Calculated properties

PBEsol run on Mg₃ZnIn₂P₂N₈ (P1) finished: electron band mass = 0.28 m0
PET-MAD-S 1.6 (machine-learned potential) run on Zr₂NbB₄ (Immm) finished: atomic volume = 11.5 A^3/atom
PBEsol+D3(BJ) run on LiCdSeH (R3̄m) finished: m_h* (harmonic average over directions) = 0.453 m0
r2SCAN run on V2WN3 (P3) finished: average DOS within approximately ±0.4 eV of the Fermi level = 0.593 states/eV per atom
vdW-DF2 run on ordered CoS₀.₅Se₀.₅ (I4̄2d) finished: atomic volume = 18.3 A^3/atom
HISS run on Sc₂HfZr₃Zn₆ (I4mm), -1% equibiaxial strain in (001) finished: average DOS within approximately ±0.4 eV of the Fermi level = 0.467 states/eV per atom
DD-r2SCANH run on C₇H₅IO₂ (P2₁), at a pressure of 3 GPa finished: calculated band gap = 3.40 eV
SevenNet-l3i5 (machine-learned potential) run on Nd₂MnIr₄As₃ (P4̄m2) (remark: doubtful: it relaxed to a cell whose proportions differ from the given one's by over 8%) finished: softest optical mode frequency at q = 0 (negative if unstable) = 47.12 cm-1
PBEsol+DMFT run on MoAsF₆ (R3̄) finished: largest lasting magnetic moment of any d shell in the paramagnetic regime = 2.888 Bohr magnetons, largest equal-time local magnetic moment of any d shell = 2.979 Bohr magnetons
r2SCAN+D3(BJ) run on C₂I₄O₂Pt₂ (C2/c), -1.5% equibiaxial strain in (001) (remark: doubtful) finished: m_h* (harmonic average over directions) = 2.150 m0
r2SCAN run on Fe₃InSn₂ (P6/mmm), at a pressure of 4 GPa finished: average DOS within approximately ±0.4 eV of the Fermi level = 0.401 states/eV per atom, largest on-site spin moment = 2.312 Bohr magnetons
MACE-MPA-0+D3(BJ) (machine-learned potential) run on Mg₄Nb₂S₉ (P6₃/m) finished: elastic stiffness constant C44 = 19.32 GPa, Voigt-Reuss-Hill Poisson ratio ν_VRH = 0.339, polycrystalline longitudinal sound velocity = 5.819 km/s, shear sound speed (polycrystalline) = 2.871 km/s, elastic Debye temperature θ_D = 352.0 K
r2SCAN+SOC run on Mn7CuN2 (P4/mmm) finished: average DOS within approximately ±0.2 eV of the Fermi level = 0.561 states/eV per atom, largest on-site spin moment = 3.893 Bohr magnetons, maximum magnitude of the site-projected orbital moment = 0.017 Bohr magnetons
r2SCAN run on Ta₂VO₆ (P4₂/mnm), +1% equibiaxial strain in (100) (remark: not the ground state) finished: atomic volume = 11.7 A^3/atom [observed: unstrained Ta2VO6 (P42/mnm): volume 11.05 Å³/atom (diffraction)]
HSE06 run on Pb2SeTe (Imma) finished: atomic volume = 32.0 A^3/atom
SOGGA run on Tl₂SnSe₃ (P1̄) (remark: doubtful: it includes the strain energy of another functional's geometry) finished: ΔE_f = -0.32 eV/atom